First-principles data

formula; space group; system; measured; theory; result
TaNbCN; P3m1; (11-20)-oriented surface, 4.5 Å film; -; DFT (PBEsol); γ_surf 3.3 J/m²
Pt2AgCu3; Amm2; (010) surface, 7.4 Å film; -; DFT (PBEsol); "average nearest-neighbor distance 2.582 Å; slab thickness between the outermost nuclei 5.872 Å; shortest interatomic contact 2.526 Å"
M'-YTaO4; P2/c; -; band gap = 5.1 eV (powder, absorption edge and luminescence excitation); rSCAN; "calculated largest energy gap near the Fermi level 4.489 eV; calculated HOMO-LUMO energy gap ΔEHL 4.489 eV"
ordered Cd0.5Zn0.5S; P3m1; (11-20)-oriented surface, 5.9 Å film; -; HSE06+D3(BJ); electron affinity χ 3.3 eV
YSi2TaO8; I-4m2; neutral missing oxygen atom (site 1 of 2), 36-atom cell, from the pure elements; -; DFT (PBEsol); E_form 5.3 eV
TaP2; C2/m; (100)-oriented surface, 11.6 Å film; -; DFT (PBEsol); "average nearest-neighbor distance 2.411 Å; slab thickness between the outermost nuclei 9.942 Å; shortest interatomic contact 2.206 Å"
Ni3Sn4; C2/m; (001)-oriented surface, 9.9 Å film; -; DFT-LDA; mean density of states in a window of roughly ±0.2 eV centred on EF 0.562 states/eV per atom
GeSc2SeTe3; Imm2; (010)-oriented surface, 8.7 Å film; -; DFT-LDA; ionization potential 4.7 eV